Simulation summary

* TaMo$_{4}$ in #139: vdW-DF3-opt1 theoretical energy band gap 0.00 eV
* TaTi$_{2}$C$_{3}$ in #187: DFT-HSE06 theoretical energy band gap 0.00 eV
* Ga$_{3}$Al$_{2}$P$_{3}$Sb$_{2}$ in #160, with the lattice vectors of Ga$_{3}$Al$_{2}$P$_{3}$As$_{2}$: DFT-HSE06 theoretical energy band gap 0.61 eV
* LiS$_{8}$ in #2: HSE06+D3(BJ) theoretical energy band gap 0.00 eV
* 4H-Ag in P63/mmc, -2.4% uniaxial strain along [11-20]: TM theoretical energy band gap 0.00 eV; vs observed: unstrained Ag (Fm-3m): band gap = 0 eV (a metal, no gap)
* AlBAs$_{2}$ in #160, biaxially strained by +1% in the (0001) plane: DFT-PBEsol theoretical energy band gap 0.46 eV
* Pt$_{3}$TeS$_{5}$ in #8, +3% uniaxial strain parallel to [010]: DFT-r2SCAN theoretical energy band gap 0.00 eV
* K$_{2}$CaI$_{4}$ in #12: DFT-r2SCAN theoretical energy band gap 4.04 eV
* Cu3Au-type Pd$_{3}$Sn, biaxially strained by +2.4% in the (001) plane: DFT-r2SCAN theoretical energy band gap 0.00 eV
* Cd$_{8}$SeTe$_{7}$ in #115: GW (G0W0 from r2SCAN) theoretical energy band gap 1.32 eV
* Al3GaO6 in Pc, -2% uniaxial strain along [010]: DFT-HSE06 theoretical energy band gap 6.41 eV; vs observed: Al3GaO6 (alloy, R-3c): band gap = 7.88 eV (film, XPS energy-loss onset)
* Ni$_{3}$C in #167: BEEF-vdW theoretical energy band gap 0.00 eV
* Cd2Hg2ZnSe5 in R3m, +1.2% biaxial strain in the (10-10) plane: DFT-HSE06 theoretical energy band gap 0.52 eV
* MgZr$_{3}$N in #221: DFT-r2SCAN theoretical energy band gap 0.00 eV
* TiZrCGe in #187: DFT-HSE06 theoretical energy band gap 0.00 eV
* PdSiS$_{4}$ in #12: TASK theoretical energy band gap 0.86 eV
* Sr$_{2}$HfO$_{4}$ in #55, biaxially strained by -3% in the (001) plane: N12-SX theoretical energy band gap 5.21 eV
* NBrCl in #2, biaxially strained by +1.6% in the (100) plane: ωB97X theoretical energy band gap 8.17 eV
* ZrCuIn in #216, with the lattice vectors of ZrAuIn: DFT-r2SCAN (remark: doubtful: the gap is so narrow that the bands may be crossed or inverted) theoretical energy band gap 0.05 eV
* AlPS2Se2 in P1: DFT-PBEsol theoretical energy band gap 1.48 eV
* chalcopyrite MgSiP$_{2}$, +1% uniaxial strain parallel to [110]: DFT-HSE06 theoretical energy band gap 1.95 eV; vs observed: unstrained MgSiP2 (chalcopyrite, I-42d): band gap = 2.34 eV (UV-vis-NIR transmittance)
* InGaS$_{2}$Se in #36, -1.5% uniaxial strain parallel to [010]: r2SCAN+rVV10 theoretical energy band gap 1.86 eV
* Ag$_{2}$PtF$_{6}$ in #148, shear strain of +2.25% between the [1$\bar{1}$00] and [0001] directions: DD-r2SCANH theoretical energy band gap 6.20 eV
* GdVO4 in P4/nbm, -2% uniaxial strain along [110]: DFT-r2SCAN theoretical energy band gap 2.49 eV
* MgCd$_{2}$WO$_{6}$ in #146: DFT-HSE06 theoretical energy band gap 4.05 eV
* CsKBr$_{2}$ in #166, P = 3 GPa: HISS theoretical energy band gap 6.36 eV
* TiGeO$_{4}$ in #119, biaxially strained by -1% in the (001) plane: DFT (LDA) theoretical energy band gap 2.50 eV
* WNb$_{2}$C$_{3}$ in #8: DFT-r2SCAN theoretical energy band gap 0.00 eV
* Cd3Hg2Te5 in R3m: DFT (LDA) theoretical energy band gap 0.00 eV
* HfSn$_{3}$S$_{8}$ in #166, with the lattice vectors of TiSn$_{3}$S$_{8}$: optB86b-vdW theoretical energy band gap 0.69 eV
* Cr$_{2}$MoCo in #225: DFT-PBEsol (remark: doubtful) theoretical energy band gap 0.00 eV
* KSrRhH$_{6}$ in #216, biaxially strained by +2% in the (110) plane: r2SCAN+D3(BJ)-ATM theoretical energy band gap 3.34 eV